Calculated properties

We ran r²SCAN on LuTaS4 (#13) and found that its average S-site bond length (first coordination sphere) is 2.396 Å.

We ran PBEsol on ErAgS2 (#109) and found that its electronic density of states near the Fermi level (within about 0.2 eV) is 1.632 states/eV per atom, its spin polarization near the Fermi level is -92.84 % and its largest atomic spin magnetic moment is 2.613 μB.

When CrCoPt6 (#99) is calculated with PBEsol, the net magnetization is 0.00 μ_B/atom.

When Co4ZnGa3 (R-3m) is calculated with HSE03, the theoretical band gap is 0.00 eV.

When Hg3Be5S7Se (#156) is calculated with HSE06, the electron band mass is 0.32 m0.

When ZrTi3Si3Ge (#6) (+1.8% shear strain between [100] and [010]) is calculated with PBEsol, the electronic density of states near the Fermi level (within about 0.2 eV) is 0.373 states/eV per atom, the elastic strain energy is 1.306 meV per atom and the shear stress σs is 1.492 GPa.

When C5H4F2OS2 (#15) is calculated with SevenNet-0+D3(BJ) (machine-learned potential), the arithmetic mean of the Voigt and Reuss shear moduli is 4.22 GPa, the modulus of elasticity (Hill average) is 11.27 GPa and the isotropic Poisson ratio (VRH) is 0.334.

We ran HSE06+D3(BJ) on laitakarite (Bi4Se3) (R-3m) (+2% biaxial strain in the (10-10) plane) and found that its theoretical band gap is 0.00 eV.

When Ag2SiS3 (#14) (+3% uniaxial strain along [010], other dimensions held) is calculated with PBEsol, the directional harmonic mean hole mass ⟨1/mh*⟩⁻¹ is 1.828 m0, the elastic strain energy is 3.808 meV per atom and the σ (uniaxial, tension positive) is 1.987 GPa.

When MnAu3Mg (P21/m) is calculated with PBEsol, the formation enthalpy is -0.26 eV per atom.

When BaHOBr (#186) (on the lattice of SrHOBr) is calculated with HSE06 (remark: doubtful), the directional harmonic mean hole mass ⟨1/mh*⟩⁻¹ is 2.506 m0.

When W3Se3S2Te (Cm) (+6.75% shear strain between [100] and [010]) is calculated with rev-vdW-DF2, the electron band mass is 0.62 m0.

We ran DD-PBE0 on LuSbO4 (I41/amd) and found that its strong-absorption edge at α = 10 × 10⁴ cm⁻¹ is 5.409 eV, its R(589 nm) is 9.114 %, its refractive index n (λ = 589 nm) is 1.865, its Im(ñ) at 589 nm is 0.000, its refractive index n (λ = 193 nm) is 2.311 and its Im(ñ) at 193 nm is 0.471.

When Na4BaAs2 (#166) (+3% biaxial strain in the (10-10) plane, other dimensions held) is calculated with r²SCAN, the directional harmonic mean hole mass ⟨1/mh*⟩⁻¹ is 0.362 m0, the elastic strain energy is 9.822 meV per atom and the average of the two in-plane principal stresses (tension taken as positive) is 1.747 GPa.

When SnGeSeTe (#6) (+3% biaxial strain in the (001) plane, other dimensions held) is calculated with LDA, the theoretical band gap is 0.63 eV.

We ran HSE06 on Ag2GaAsSe4 (#82) and found that its theoretical Eg^dir is 1.790 eV and its median energy of optical transitions is 4.294 eV.

We ran TPSSh on copper(II) tantalate (#136) and found that its largest atomic spin magnetic moment is 0.716 μB.

We ran r²SCAN on Mo2PtCo5 (#38) and found that its volume per atom is 12.2 Å³ per atom.

When Ta2Pd4Hg3 (#12) is calculated with LDA (remark: doubtful: it includes the strain energy of another functional's geometry), the formation enthalpy is -0.27 eV per atom.

We ran vdW-DF2 on TiTe3 (P4/mmm) (+1% biaxial strain in the (110) plane) and found that its electronic density of states near the Fermi level (within about 0.2 eV) is 0.752 states/eV per atom, its average Fermi velocity is 5.319 10⁵ m/s, its spin polarization near the Fermi level is 60.69 % and its largest atomic spin magnetic moment is 1.962 μB.

We ran HSE06 on VNi7 (#187) (on the lattice of HfNi7) and found that its largest atomic spin magnetic moment is 1.120 μB.

When KAgCl3 (#15) is calculated with r²SCAN (remark: doubtful: two programs disagree under PBEsol), the R(589 nm) is 9.383 %.

When hemusite (Cu6SnMoS8) (+5.4% shear strain between [110] and [001]) is calculated with HSE06 (remark: doubtful), the electron band mass is 1.92 m0.

We ran PBEsol on V8W (#139) (remark: without LO-TO splitting) and found that its highest phonon wavenumber at q = 0 (without LO–TO splitting) is 266 1/cm.

We ran HSE06 on LiTaOsSn (#216) and found that its electron band mass is 0.42 m0.

When C4H6Se (#15) is calculated with LDA, the volume per atom is 9.6 Å³ per atom.

When C9H5N (P-1) (at 2 GPa) is calculated with HISS (remark: doubtful), the directional harmonic mean hole mass ⟨1/mh*⟩⁻¹ is 2.591 m0.

We ran GLLB-SC on KAuCdS2 (P2/c) and found that its theoretical Eg^dir is 4.236 eV.

We ran PET-OMat-S (machine-learned potential) on MoCoSi (#62) and found that its formation enthalpy is -0.50 eV per atom.

When La2MnCo3As4 (#115) is calculated with SevenNet-0 (machine-learned potential), the formation enthalpy is -0.77 eV per atom.

We ran WC on Ti5Co4Al (#123) (remark: doubtful) and found that its net magnetization is 0.22 μ_B/atom.

When δ-vanadyl phosphate is calculated with r²SCAN, the volume per atom is 12.8 Å³ per atom. Experimentally, VPO5 (Pnma) has a volume of 11.87 Å³/atom (diffraction).